Ti3HfC2N2 (No. 166) / DFT (PBEsol) / average volume per atom 10.2 Å³ per atom
niobium oxide NbO2 (No. 141), biaxially strained by +3% in the (001) plane / DFT (PBEsol) / average volume per atom 12.2 Å³ per atom [lab value: unstrained NbO2 (I41/a): volume = 11.59 Å³/atom (diffraction)]
aluminum scandium nitride AlSc7N8 (No. 166) / DFT (PBEsol) / average volume per atom 10.8 Å³ per atom
intermetallic HfCrRuAl (No. 216), biaxially strained by +1.6% in the (111) plane / DFT (r2SCAN) / average volume per atom 15.8 Å³ per atom